{"compound": "silica (SiO2)", "space_group": "P2_12_12_1, no. 19", "system": "Se atom occupying a Si lattice site (Se_Si) (site 2 of 2), substituted fraction x = 1/8", "method": "PBEsol", "remark": "doubtful", "lattice constant a [angstrom]": 7.275, "c-axis length [angstrom]": 7.179, "ΔV/V (per-atom volumes) [%]": -2.459}
{"compound": "titanium diselenide (TiSe2)", "space_group": "P6_3/mmc, no. 194", "system": "nanosheet, 3 monolayers", "method": "HSE06+D3(BJ)", "theoretical band-gap energy [eV]": 0.00, "experiment": "TiSe2 (normal phase, 3 trilayers, P-3m1): band gap 0.04 eV (few layers, film, 3 layers, 300 K, ARPES lineshape fitting)"}
{"compound": "Ag2Cu7", "space_group": "R-3, no. 148", "system": "Au atom occupying a Cu lattice site (Au_Cu) (next to 6 Ag and 6 Cu), substituted fraction x = 1/28", "method": "r2SCAN", "N(E) within ~0.4 eV of EF [states/eV per atom]": 0.284}
{"compound": "SrAu2Ge2", "space_group": "Cmme", "method": "r2SCAN+SOC", "N(E) within ~0.4 eV of EF [states/eV per atom]": 0.377}
{"compound": "Ag2Au6Zn3", "space_group": "C2/m, no. 12", "method": "r2SCAN+SOC", "N(E) within ~0.4 eV of EF [states/eV per atom]": 0.245}
{"compound": "CaGa6Pt4", "space_group": "P-6m2, no. 187", "system": "Ni atom occupying a Pt lattice site (Ni_Pt) (10-fold site), substituted fraction x = 1/12", "method": "r2SCAN+rVV10", "N(E) within ~0.4 eV of EF [states/eV per atom]": 0.353}
{"compound": "Ba2LaO6Ru", "space_group": "P-1, no. 2", "system": "Lu atom occupying a Ba lattice site (Lu_Ba), substituted fraction x = 1/6", "method": "AM05", "remark": "not the ground state; doubtful: it includes the strain energy of another functional's geometry", "substitution energy [eV]": -0.32}
{"compound": "Ca2MnO8V2", "space_group": "C2/m, no. 12", "method": "r2SCAN", "maximum spin magnetic moment on a single atom [Bohr magnetons]": 2.653, "energy of mixing ΔE_mix (reference states: Ca2V3O8 and Ca2Mn3O8, both in space group C2/m) [meV per atom]": -9.309}
{"compound": "BaSrCa6Se8", "space_group": "Imm2", "method": "r2SCAN", "formation energy [eV per atom]": -2.29}
{"compound": "ordered W0.5Mo0.5Ge0.5Si1.5", "space_group": "P4/mmm, no. 123", "system": "neutral Ge antisite on the Mo site (Ge_Mo), 48-atom cell, chemical potentials of the pure elements", "method": "r2SCAN", "E_form [eV]": 5.90}
{"compound": "Sc6SiSe5", "system": "(010) film, about 12 Å thick ({110} on the underlying cubic axes)", "method": "MS-PBEl", "electron work function [eV]": 2.77}
{"compound": "Ag2InSnTe4", "space_group": "I-42m, no. 121", "system": "Al atom occupying a Sn lattice site (Al_Sn), substituted fraction x = 1/4", "method": "PBEsol", "N(E) within ~0.4 eV of EF [states/eV per atom]": 0.220}
{"compound": "Ag7Au2", "space_group": "P-31m, no. 162", "system": "Ni atom occupying an Au lattice site (Ni_Au), 25% Ni doping", "method": "LDA", "N(E) within ~0.4 eV of EF [states/eV per atom]": 0.377}
{"compound": "Mg5NiO6", "space_group": "C2/m, no. 12", "system": "neutral O vacancy (V_O) (site 1 of 2), 36-atom cell, chemical potentials of the pure elements", "method": "r2SCAN", "E_form [eV]": 6.63}
{"compound": "C2FeSc2 (001) surface", "space_group": "C2/m, no. 12", "system": "slab thickness = 10.8 Å", "method": "r2SCAN+rVV10", "remark": "doubtful: it includes the strain energy of another functional's geometry", "surface formation energy [J/m²]": 2.40}
{"compound": "Si2Ti2W", "system": "slab cut parallel to the (101) plane, roughly 11 angstroms thick, using the ordered phase's crystallographic axes, outermost titanium atoms replaced by hafnium", "method": "r2SCAN", "theoretical band-gap energy [eV]": 0.00}
{"compound": "HfN5Ti3V", "space_group": "R3m, no. 160", "system": "Fe atom occupying a vanadium lattice site (Fe_V), substituted fraction x = 1/4", "method": "optB88-vdW", "remark": "doubtful: it includes the strain energy of another functional's geometry", "substitution energy [eV]": 2.28}
{"compound": "KNa2P (010) surface", "space_group": "Pmmn, no. 59", "system": "slab thickness = 16.0 Å", "method": "HSE06", "ionization energy [eV]": 2.88}
{"compound": "Fe9Ge (010) surface", "space_group": "C2/m, no. 12", "system": "slab thickness = 7.9 Å", "method": "HSE06", "theoretical band-gap energy [eV]": 0.00}
{"compound": "Cu3AsS4", "space_group": "P-43m", "system": "Mo substituting for Cu, 1 in 12", "method": "r2SCAN", "substitution energy [eV]": -0.06}
{"compound": "Fr4IrO4", "space_group": "C2/m, no. 12", "system": "neutral Ir vacancy (V_Ir), simulation box of 36 atoms", "method": "MS1", "remark": "not the ground state; doubtful: the moment doesn't fit the electron count, so bands are partly filled on this k-mesh", "total spin magnetic moment of the cell [Bohr magnetons]": 8.591, "maximum spin magnetic moment on a single atom [Bohr magnetons]": 1.190}
{"compound": "GaGe2Y2", "space_group": "C2/m, no. 12", "method": "HSEsol", "N(E) within ~0.4 eV of EF [states/eV per atom]": 0.378}
{"compound": "Ag3In4Sn", "space_group": "P3m1, no. 156", "system": "Sb atom occupying a Sn lattice site (Sb_Sn), substituted fraction x = 1/4", "method": "mBEEF", "remark": "doubtful: it includes the strain energy of another functional's geometry", "substitution energy [eV]": 0.08}
{"compound": "AgAl", "space_group": "Fd-3m", "system": "(001) surface, 6.0 Å film", "method": "PBEsol", "theoretical band-gap energy [eV]": 0.00}